First-principles data

crystal, symmetry, case, expt., theory, result
tetragonal SrMgCl4, #88, -, -, r²SCAN+rVV10, mean atomic volume 25.6 Å^3/atom
trigonal HfFe3Al2, #164, -, -, r²SCAN, density ρ 8.01 g/cc; formation energy ΔE_cp relative to the most competing phases 164 meV atom⁻¹; E_coh per atom 4.75 eV atom⁻¹; density of states at the Fermi level 0.59 per eV per atom
orthorhombic Ba2Sn2Bi, #65, (151) face, -, r²SCAN+rVV10, work function Φ 2.86 eV
orthorhombic RaBaWO5, #62, -, -, r²SCAN, K_0 86 GPa
rhombohedral LiScRh4Ga2, #166, -, -, r²SCAN, magnetic moment 0.00 μB per atom
monoclinic KZr2Se4, #11, -, -, r²SCAN+rVV10, density ρ 4.48 g/cc; formation energy ΔE_cp relative to the most competing phases -21 meV atom⁻¹; E_coh per atom 5.02 eV atom⁻¹; density of states at the Fermi level 0.37 per eV per atom
orthorhombic BaLa3Cu2N4, #38, -, -, r²SCAN, E_form -0.99 eV atom⁻¹
orthorhombic indium(III) selenide, #36, -, "In2Se3 (beta' (monoclinic, layered), C2/m): bulk modulus 41.7 GPa (powder, synchrotron XRD in diamond anvil cell)", r²SCAN+rVV10, K_0 35 GPa